In experiments on Ga2O3 (C2/m), a = 12.226, b = 3.039, c = 5.808 Å (295 K, powder X-ray diffraction, on the paper's own axes) and the density is 5.88 g/cm³ (β, X-ray density). PBEsol gives monoclinic gallium(III) oxide a lattice parameter along the a axis of 12.28 angstrom, a b of 3.050 angstrom, a lattice constant c of 5.814 angstrom, a ρ of 5.885 g/cm3, a mean nearest-neighbour distance of 1.868 angstrom and a cell angle beta (conventional cell) of 103.7 degrees.
PBE gives Sr2MnCoO6 (P4/mmm) a lattice parameter along the a axis of 3.805 angstrom, a lattice constant c of 7.820 angstrom, a ρ of 5.648 g/cm3, a mean nearest-neighbour distance of 2.063 angstrom, a minimum distance from Co to its nearest neighbors of 1.902 angstrom and a longest Co bond length in the first coordination shell of 1.991 angstrom.
LDA gives zinc-blende SiGe (F-43m) (at 4 GPa) a lattice parameter along the a axis of 5.415 angstrom, a ρ of 4.213 g/cm3, a mean nearest-neighbour distance of 2.345 angstrom and a shortest Si nearest-neighbor distance of 2.345 angstrom.
PBEsol gives ordered Cd0.5Zn0.5Se (P6_3mc) ((0001) biaxial strain, ε = -3%) a lattice parameter along the a axis of 4.006 angstrom, a lattice constant c of 13.98 angstrom, a ρ of 5.740 g/cm3, a mean nearest-neighbour distance of 2.471 angstrom, a minimum distance from Se to its nearest neighbors of 2.427 angstrom and a longest Se bond length in the first coordination shell of 2.609 angstrom.